Th2EuCaP4 (R-3m) was studied in r2SCAN, where its density equals 6.25 g cm⁻³, its signed distance to the hull of all other phases (positive above) equals 1 meV/atom, its E_coh per atom equals 5.37 eV atom⁻¹ and its N(EF) equals 0.40 per eV per atom.
Re4KAs2 (Cmmm) was studied in r2SCAN, where its net spin moment equals 0.00 μB/atom.
Within a Pourbaix diagram (r2SCAN+rVV10, with tabulated energies of ions and oxides), In2YbSe4 (Cccm) is found to have a highest atomic fraction in aqueous or gaseous species (excluding O and H atoms) at pH 1 over the potential range −0.7 to 0.7 V of 100 %, a volume of oxygen-bearing solid products relative to the original volume at the maximum Pourbaix decomposition energy (pH 1, −0.7 to 0.7 V) of 0.0 and a maximum Pourbaix decomposition energy at pH 1 from −0.7 to 0.7 V of 1.23 eV atom⁻¹.
Within r2SCAN, potassium hexafluoroniobate (P42/mcm) is found to have a V/N of 16.7 Å3/atom. In experiments on KNbF6 (P-4c2), the volume is 16.85 Å³/atom (diffraction).
AlFe2CrB4 (Pmmm) was studied in PBEsol, where its largest site-resolved magnetic moment equals 1.11 Bohr magnetons, its magnetization equals 0.44 T, its abs(P(EF)) equals 12 % and its min(E_non-FM) − EFM equals 16 meV per magnetic atom.
Within PBE, α-KHF2 (I4/mcm) is found to have a formation energy of -2.28 eV atom⁻¹. As measured, KHF2 (I4/mcm) has a formation enthalpy of -927.8 kJ/mol (298.15 K, evaluated thermochemical table).
TlLiSe2 (P-3m1) was studied in r2SCAN, where its density equals 6.71 g cm⁻³ and its E_coh per atom equals 2.80 eV atom⁻¹.
CrMnRbSe2 (Cccm) was studied in r2SCAN, where its net spin moment equals 0.00 μB/atom.
rubidium cobalt trichloride (P4/mmm) was studied in r2SCAN+rVV10, where its density equals 3.64 g cm⁻³, its signed distance to the hull of all other phases (positive above) equals 51 meV/atom and its E_coh per atom equals 3.51 eV atom⁻¹.
Within r2SCAN+U+rVV10, LiMnTiBr6 (P312) is found to have a V/N of 26.2 Å3/atom.
Within r2SCAN+U, NiSb2Si2O10 (P21/c) is found to have a V/N of 12.0 Å3/atom.
VMnO3 (P-1) was studied in r2SCAN+U, where its magnetization equals 0.00 T and its min(E_non-FM) − EFM equals -6.8 meV per magnetic atom.
Within r2SCAN+U, FeNiRb2O4 (C2) is found to have a V/N of 16.5 Å3/atom.
Within r2SCAN+D4, trifluorosulfonium tetrafluoroborate (R3m) is found to have a density of 2.27 g cm⁻³ and a signed distance to the hull of all other phases (positive above) of 11 meV/atom.
Within PBE, RuLaAsO (P4/nmm) is found to have a density of 7.46 g cm⁻³, a signed distance to the hull of all other phases (positive above) of -111 meV/atom, an E_coh per atom of 6.17 eV atom⁻¹ and a N(EF) of 0.24 per eV per atom.
Within r2SCAN, wurtzite-stannite copper zinc silicon selenide is found to have a density of 5.27 g cm⁻³, a signed distance to the hull of all other phases (positive above) of 4 meV/atom and an E_coh per atom of 3.49 eV atom⁻¹. Measurements on it find a density of 5.22 g/cm³ (orthorhombic wurtz-stannite, observed).
Within r2SCAN, Ir3TeBr7 (P3m1) is found to have a net spin moment of 0.00 μB/atom.
copper germanium selenide (Pm) was studied in PBE, where its net spin moment equals 0.00 μB/atom.
Within a learned potential, on a structure that the potential relaxed and DFT didn't, Ga2Mo (Cmcm) is found to have a mean atomic volume of the structure optimised with a machine-learned potential and not with DFT of 15.03 Å3/atom, a formation energy from a machine-learning potential on its own relaxed structure without DFT relaxation of -0.212 eV atom⁻¹ and a MLIP energy above competing phases (MLIP-relaxed structure, no DFT relaxation) of -16 meV/atom.
AgMoF8 (P21) was studied in r2SCAN+U, where its density equals 3.55 g cm⁻³ and its signed distance to the hull of all other phases (positive above) equals 36 meV/atom.
Ir2BaAs2 (I4/mmm) was studied in r2SCAN, where its G-modulus equals 47 GPa and its modulus of elasticity in tension equals 120 GPa.
Within r2SCAN+D4, LiH2PO4·H2O (P1) is found to have a density of 2.09 g cm⁻³ and a signed distance to the hull of all other phases (positive above) of 31 meV/atom.
Within r2SCAN+U, tungsten oxydichloride (P42/mnm) is found to have a V/N of 21.7 Å3/atom.
NaMnF3 (Imma) was studied in r2SCAN, where its V/N equals 12.9 Å3/atom. Experimentally, NaMnF3 (Pnma) has a volume of 12.76 Å³/atom (diffraction).
Within PBE, SnCrCa2O6 (P21/c) is found to have a formation energy of -2.27 eV atom⁻¹.
Within r2SCAN, NpNa2F6 (P321) is found to have a density of 5.87 g cm⁻³, a signed distance to the hull of all other phases (positive above) of -36 meV/atom and an E_coh per atom of 4.91 eV atom⁻¹.
Within r2SCAN+rVV10, Sc2Cs3Cl9 (P-3m1) is found to have a density of 3.31 g cm⁻³, a signed distance to the hull of all other phases (positive above) of 18 meV/atom and an E_coh per atom of 4.14 eV atom⁻¹.
Within r2SCAN, ULi2N2 (P-3m1) is found to have a V/N of 11.7 Å3/atom.
Within PBE, Mn2ThLuC2 (P4222) is found to have a density of 9.09 g cm⁻³, a signed distance to the hull of all other phases (positive above) of 97 meV/atom, an E_coh per atom of 5.84 eV atom⁻¹ and a N(EF) of 0.48 per eV per atom.
NiLiNa2SbO5 (P-1) was studied in r2SCAN+U (remark: the magnetic order is undecided), where its largest site-resolved magnetic moment equals 1.69 Bohr magnetons, its magnetization equals 0.22 T and its min(E_non-FM) − EFM equals 0.0 meV per magnetic atom.
Within r2SCAN, InPt2Na2 (C2/c) is found to have a formation energy of -0.38 eV atom⁻¹.
sodium ferrate(V) (Pmn21) was studied in r2SCAN, where its net spin moment equals 0.00 μB/atom.